At the GGA-PBEsol level, D022 TaAl₃ (#139) (uniaxial [110] strain of +2%, laterally clamped) shows an avg. NN distance rNN of 2.707 angstrom, a minimum first-shell coordination distance d_min of Al of 2.707 angstrom and a d_max from Al to its first coordination shell of 2.874 angstrom.

At the GGA-PBEsol level, trigonal TiMoAlC (#164) (under 4 GPa) (remark: without LO-TO splitting) shows a highest Γ-point phonon frequency of 681 1/cm.

At the LDA level, hexagonal HfCoGa (#189) ((101̄0)-plane biaxial strain: -4.5%) shows a DOS within ~0.2 eV of EF of 0.683 states/eV per atom.

When TiV (alloy, Im-3m) is measured, the Debye temperature is 262 K (calorimetric, low-temperature specific heat). At the MACE-MPA-0 (machine-learned potential) level, tetragonal TiV (#141) shows a C44 of 15.77 GPa, an isotropic Poisson ratio (VRH) of 0.423, a polycrystalline longitudinal sound velocity of 4.728 km s⁻¹, a polycrystalline transverse sound velocity of 1.727 km s⁻¹ and a θD^el of 237.3 K.

At the GGA-PBE level, trigonal Hg₆Se₅Te (#156) shows a bulk modulus K of 40 GPa.

According to PBE+U, Rb3FeTi7O17 (Cm) has a magnetic moment per atom of 0.18 μ_B/atom.

At the GGA-PBE level, tetragonal TaNiSi₂ (#123) shows a DOS within ~0.2 eV of EF of 0.602 states/eV per atom.

At the r²SCAN level, cubic Cs₂NaBiF₆ (#225) shows a CBM effective mass of 1.49 m_e.